Simulation summary

[LDA] Rb2CdSn (Cmcm), neutral Rb interstitial, 32-atom cell (remark: doubtful): net spin moment of the cell = 0.000 μB, largest spin moment on one atom = 0.000 μB
[HSE06] Al4Te3S3 (Cm): density = 3.474 g/cm³, mean distance to the nearest neighbour = 2.379 Å, lattice constant a = 12.46 Å, lattice constant b = 7.292 Å, lattice constant c = 7.241 Å, β of the conventional cell = 121.5 °
[r2SCAN] Ba2PdCu3Sb4 (P-4m2), neutral Sb monovacancy (site 1 of 3), 30-atom cell: mean outward shift of the defect site's first shell of neighbours = 0.153 Å, largest shift of a host atom = 0.167 Å
[PBEsol] Cs2ScCl5 (P4/mmm), S substitutional on Cl (6-fold site), 1 in 20: net spin moment of the cell = 1 μB, largest spin moment on one atom = 0.364 μB
[PBEsol+D3(BJ)] Be2AsN3 (Cmc2_1): formation energy = -0.67 eV/atom
[PBEsol] fergusonite-type calcium molybdate, Re substitutional on Mo, 1 in 4: calculated widest gap near the Fermi level = 2.920 eV, calculated gap between filled and empty levels = 0.291 eV; vs experimental value: undoped CaMoO4 (I41/a): band gap 3.87 eV (powder, optical band gap)
[PBEsol] Na2MnSiSe4 (P-4), neutral Si monovacancy, 32-atom cell, from the pure elements: formation energy = 2.64 eV
[HSE06] Ti3TaPt2Al6 (Imm2), neutral Ti-on-Al antisite (site 4 of 6), 24-atom cell, from the pure elements (remark: doubtful: it includes the strain energy of another functional's geometry): formation energy = 1.01 eV
[BEEF-vdW] USiS (P4/nmm), neutral H interstitial, 24-atom cell, from the pure elements (remark: doubtful: it includes the strain energy of another functional's geometry): formation energy = 0.30 eV
[GAM] AuAg5(10-10) (P-62m), 12.9 Å film: work function = 4.01 eV
[HSE06] Sr2AlO4 (I4/mmm), (001) surface, 12.4 Å film (remark: doubtful: it includes the strain energy of another functional's geometry): surface energy = 0.57 J/m2
[PBEsol] TaSi2C3 (I-4m2), neutral Si monovacancy, 30-atom cell: density of states within about 0.4 eV of the Fermi level = 0.210 states/eV per atom
[PBEsol] Co8Ni3 (C2/m): net magnetic moment = 1.36 μB/atom
[r2SCAN] PtCu3(11-20) (R-3m), 6.6 Å film: calculated band gap = 0.00 eV; vs experimental value: bulk PtCu3 (disordered fcc (A1), Fm-3m): band gap 0 eV (metallic, no gap)
[r2SCAN] Ac4CoCl5 (C2/m), neutral Ac monovacancy (6-fold site), 30-atom cell, from the pure elements: formation energy = 3.10 eV
[PBEsol+D3] SnGe4Si(0 1 0) (Cm), 8.2 Å film, hydrogen-capped: calculated band gap = 1.10 eV
[MVS] MgNi2AsO6 (R3), neutral Cu interstitial, 40-atom cell (remark: doubtful): density of states within about 0.4 eV of the Fermi level = 0.216 states/eV per atom, spin polarisation near the Fermi level = 90.39 %, net spin moment of the cell = 13 μB, largest spin moment on one atom = 1.572 μB
[LDA] AuAg4(1 1 0) (I4/mmm), 8.1 Å film (remark: doubtful: it includes the strain energy of another functional's geometry): surface energy = 1.53 J/m2
[r²SCAN+SOC] Ta2W2Mo (R-3m), vanadium substitutional on W, 1 in 14: density of states within about 0.4 eV of the Fermi level = 0.622 states/eV per atom
[HSE06] SrBi2ZrO6 (R3), Sn substituting for Bi (site 2 of 2), 1 in 8: substitution energy = 0.54 eV
[rev-vdW-DF2] MgCuP(11-20) (P6_3mc), 11.8 Å film: ionization energy = 4.03 eV
[r2SCAN] RbMg4P2As (P4/mmm): lattice constant a = 4.390 Å, lattice constant c = 10.41 Å
[PBEsol] LaScAgGa(1 1 0) (F-43m), 7.6 Å film: surface energy = 1.01 J/m2
[HSE06] In2GaAlTe4 (I-42m), neutral Ga interstitial, 32-atom cell, from the pure elements (remark: doubtful: it includes the strain energy of another functional's geometry): formation energy = 0.96 eV